Ba₂OTe in P4/nmm, tetragonal was studied in HSE06 hybrid DFT, where its calculated minimum vertical gap between the valence and conduction bands equals 2.61 eV and its calculated SOC-corrected band gap equals 2.37 eV. In experiments on it, the optical gap is 3.0 eV (approximate value).
MgZn4S5 in P3m1 was studied in GW (G₀W₀@HSE06), where its calculated energy band gap equals 4.17 eV.
antiperovskite Ca₃BiN was studied in AFQMC on the volume (with the RPA's size correction and r2SCAN's curve), where its bulk modulus K calculated with AFQMC equals 60.8 GPa and its V_AFQMC equals 23.31 Å^3/atom. In experiments on Ca3BiN (Pm-3m), the volume is 23.36 Å³/atom (diffraction).
corundum-type V₂O₃ in R3̄c, rhombohedral was studied in r2SCAN meta-GGA, where its bulk modulus equals 199 GPa. Measurements on it find a bulk modulus of 175 GPa (karelianite, corundum type, 300 K).
Within r2SCAN meta-GGA, the (102) surface of MgGa₂SiN₄ in I4̄2m, tetragonal is found to have a surface energy per unit area of 2.19 J/m2.
FeCrO3 in R-3 was studied in r2SCAN meta-GGA, where its shear elastic modulus equals 94 GPa and its Young's modulus equals 247 GPa.
Within r2SCAN+U, Mn₂TiO₆ in P3̄1m, trigonal is found to have a volume of 9.5 Å^3/atom.
Within r2SCAN meta-GGA, SrSc₂F₈ in I4̄2m, tetragonal is found to have a volume of 14.2 Å^3/atom.
LaCo₂Ge₂ in I4/mmm, tetragonal was studied in r2SCAN meta-GGA, where its maximum local moment m_max equals 1.15 μ_B, its saturation magnetization equals 0.00 T, its Fermi-level spin polarization magnitude equals 0.00 % and its min(E_non-FM) − EFM equals -24.9 meV per magnetic atom.
Pt5AlSb in P4/mmm was studied in r2SCAN meta-GGA, where its enthalpy of formation equals -0.46 eV per atom.
Sc₃AlO₆ in Ia3̄, cubic was studied in HSE06 hybrid DFT, where its calculated minimum vertical gap between the valence and conduction bands equals 4.80 eV.
Within the RPA on the spins' coupling (on r2SCAN+U's orbitals), Ni₂V₄O₉ in Cc, monoclinic is found to have an energy of antiparallel relative to parallel spins in the random phase approximation of -26 meV per magnetic atom.